DFT results

1. SnSi3 (space group Pmn21): DFT-PBEsol (remark: without LO-TO splitting) highest optical phonon frequency at Γ 480 cm-1
2. anhydrous copper nitroprusside (CuFeC5N6O), +1.2% biaxial strain in the (001) plane: SevenNet-l3i5+D3(BJ) (machine-learned potential) (remark: doubtful: it relaxed to a cell whose proportions differ from the given one's by over 8%; without LO-TO splitting) highest optical phonon frequency at Γ 2290 cm-1
3. cubic intermetallic BaSrAgBi (space group F-43m), +4.5% biaxial strain in the (111) plane: PET-OMAD-S (machine-learned potential) (remark: without LO-TO splitting) highest optical phonon frequency at Γ 102 cm-1
4. CaF2-type platinum dialuminide, -3.6% uniaxial strain along [001], other dimensions held: PET-OMAD-S (machine-learned potential) (remark: without LO-TO splitting) highest optical phonon frequency at Γ 338 cm-1
5. orthorhombic intermetallic CaLaIrZn (space group Amm2): PET-MAD-S 1.6 (machine-learned potential) (remark: without LO-TO splitting) highest optical phonon frequency at Γ 195 cm-1
6. trigonal CsKAg2Te2 (cesium potassium silver telluride) (space group P-3m1): DFT-PBEsol (remark: without LO-TO splitting) highest optical phonon frequency at Γ 142 cm-1
7. CsPbGaCl6 (space group P312), on the lattice of CsPbInCl6: DFT-PBEsol (remark: without LO-TO splitting) highest optical phonon frequency at Γ 260 cm-1
8. NiAl (space group P213): DFT-HSE06 (remark: without LO-TO splitting) highest optical phonon frequency at Γ 389 cm-1
9. tetragonal CuNb2Sb3 (copper niobium antimonide) (space group P-4m2), +1.5% uniaxial strain along [001]: DFT-HSE06 (remark: without LO-TO splitting) highest optical phonon frequency at Γ 225 cm-1
10. 2H-tungsten disulphide (space group P63/mmc), +6.75% shear strain between [0001] and [1-100]: rev-vdW-DF2 (remark: without LO-TO splitting) highest optical phonon frequency at Γ 434 cm-1; vs experiment: WS2 (P63/mmc): highest zone-centre phonon = 438 cm⁻¹ (at 300 K, by infrared reflectance, on a pressed pellet)
11. full-Heusler SnRu2Zr, +1% biaxial strain in the (001) plane, other dimensions held: DFT-r2SCAN (remark: without LO-TO splitting) highest optical phonon frequency at Γ 210 cm-1
12. tetragonal CuGa4AlTe8 (copper gallium aluminum telluride) (space group P-42m): PET-OMat-S (machine-learned potential) (remark: without LO-TO splitting) highest optical phonon frequency at Γ 302 cm-1
13. tetragonal intermetallic NbCu (space group P4/mmm): PET-OMat-S (machine-learned potential) (remark: without LO-TO splitting) highest optical phonon frequency at Γ 225 cm-1
14. tetragonal intermetallic Ti2Sn (space group I4/mmm), on the lattice of Hf2Sn: DFT-HSE06 (remark: without LO-TO splitting) highest optical phonon frequency at Γ 208 cm-1
15. MoSi2 (space group P4/mmm), on the lattice of FeSi2: DFT-PBEsol (remark: without LO-TO splitting) highest optical phonon frequency at Γ 698 cm-1; vs experiment: unstrained MoSi2 (I4/mmm): highest zone-centre phonon = 440 cm⁻¹ (Raman scattering)
16. cubic NaAu3ZrSe4 (sodium gold zirconium selenide) (space group P-43m): WC (remark: without LO-TO splitting) highest optical phonon frequency at Γ 266 cm-1
17. CaFe2O4-type strontium indate, +1.2% uniaxial strain along [001]: DFT-r2SCAN (remark: without LO-TO splitting) highest optical phonon frequency at Γ 591 cm-1
18. ScAlO3 (space group P21/m), -1.5% biaxial strain in the (100) plane: DFT-PBEsol (remark: without LO-TO splitting) highest optical phonon frequency at Γ 804 cm-1
19. rhombohedral Na2TaBiO6 (sodium tantalum bismuth oxide) (space group R3): DFT-PBEsol (remark: without LO-TO splitting) highest optical phonon frequency at Γ 802 cm-1
20. rhombohedral MgHg6Te7 (magnesium mercury telluride) (space group R3m), +0.8% uniaxial strain along [0001]: PET-MAD-S 1.6+D3(BJ) (machine-learned potential) (remark: without LO-TO splitting) highest optical phonon frequency at Γ 267 cm-1
21. tetragonal intermetallic Mg4ZnGa (space group P4/mmm): SevenNet-0 (machine-learned potential) (remark: without LO-TO splitting) highest optical phonon frequency at Γ 200 cm-1
22. tetragonal intermetallic TiNbZn2 (space group P4/mmm), +1% uniaxial strain along [100]: PET-MAD-S 1.6 (machine-learned potential) (remark: without LO-TO splitting) highest optical phonon frequency at Γ 291 cm-1
23. tetragonal intermetallic Zr4AgGa (space group I422), -2.4% uniaxial strain along [100], other dimensions held: DFT-PBEsol (remark: without LO-TO splitting) highest optical phonon frequency at Γ 274 cm-1
24. monoclinic HgCu2GeTe2SSe (space group Cm), -1.2% uniaxial strain along [001]: DFT-PBEsol (remark: without LO-TO splitting) highest optical phonon frequency at Γ 315 cm-1